{"compound": "RhSbS", "space_group": "P2_13", "method": "BSE on r2SCAN", "X-ray linear dichroism (XLD) at the sulfur K edge [Mb]": 0.00, "redshift of the first sulfur K-edge peak from the conduction band onset by the Bethe-Salpeter equation [eV]": -0.4}
{"compound": "Ba2MgH6", "space_group": "P-3m1", "method": "r2SCAN with independent particles and HSE06's gap, where absorption reaches 1 per μm", "remark": "by direct transitions alone, 0.16 eV above the indirect gap", "threshold energy hν for an absorption coefficient of 1 per micron [eV]": 4.04}
{"compound": "(001)-oriented Cu5Sn surface", "space_group": "C2/m", "method": "DFT-r2SCAN", "surface energy [J m⁻²]": 1.18}
{"compound": "10H-zinc monosulfide", "method": "Boltzmann equation in r2SCAN", "r2SCAN BTE coherent share of κ_lat at 300 K [%]": 1.57, "ratio of the largest to the smallest principal lattice thermal conductivity at 300 K calculated with r2SCAN": 1.34, "minimum over directions of the r2SCAN lattice thermal conductivity (LTC) at 300 K [W/m-K]": 22.71, "mode-averaged phonon linewidth normalized by frequency at 300 K with the r2SCAN meta-GGA [%]": 1.8, "mean κ_lat at T = 300 K obtained by solving the phonon Boltzmann equation with r2SCAN force constants [W/m-K]": 27.89, "experiment": "ZnS (phase not stated): thermal conductivity = 0.27 W/(cm K) (300 K, pulse method)"}
{"compound": "Mg2BiN", "space_group": "Cmcm", "system": "(010) surface", "method": "DFT-r2SCAN", "work function [eV]": 4.68}
{"compound": "La4Rh3Au", "space_group": "Pmm2", "system": "(001) surface", "method": "DFT-r2SCAN", "surface energy [J m⁻²]": 0.76}
{"compound": "strontium dinitrate", "space_group": "Pa-3", "method": "a photodiode's simulation (drift-diffusion, with HSE06's gap and AMSET on r2SCAN's bands)", "efficiency-bandwidth product [GHz]": 0.00, "QE at 248 nm [%]": 0.00}
{"compound": "silicon monotelluride", "space_group": "Cmc2_1", "method": "an optimally tuned hybrid (PBE-based)", "tuned short-range Fock exchange fraction α [%]": 30.1, "⟨r²⟩ − ⟨r⟩² of the Wannier function used for tuning [Å²]": 3.22}
{"compound": "Zr2Co12P7", "space_group": "P-6", "system": "(12-31) surface", "method": "DFT-r2SCAN", "surface energy [J m⁻²]": 1.95}
{"compound": "laffittite (AgHgAsS3)", "method": "DFT-HSE06", "theoretical VBM–CBM gap [eV]": 2.02, "experiment": "optical gap = 1.9 eV (at an unstated temperature)"}
{"compound": "La2Pd4Cu3", "space_group": "Cmce", "system": "(101) surface", "method": "DFT-r2SCAN", "work function [eV]": 3.76}
{"compound": "Li2EuSiSe4", "space_group": "I-42m", "method": "DFT-HSE06", "theoretical direct gap E_g^dir [eV]": 2.52}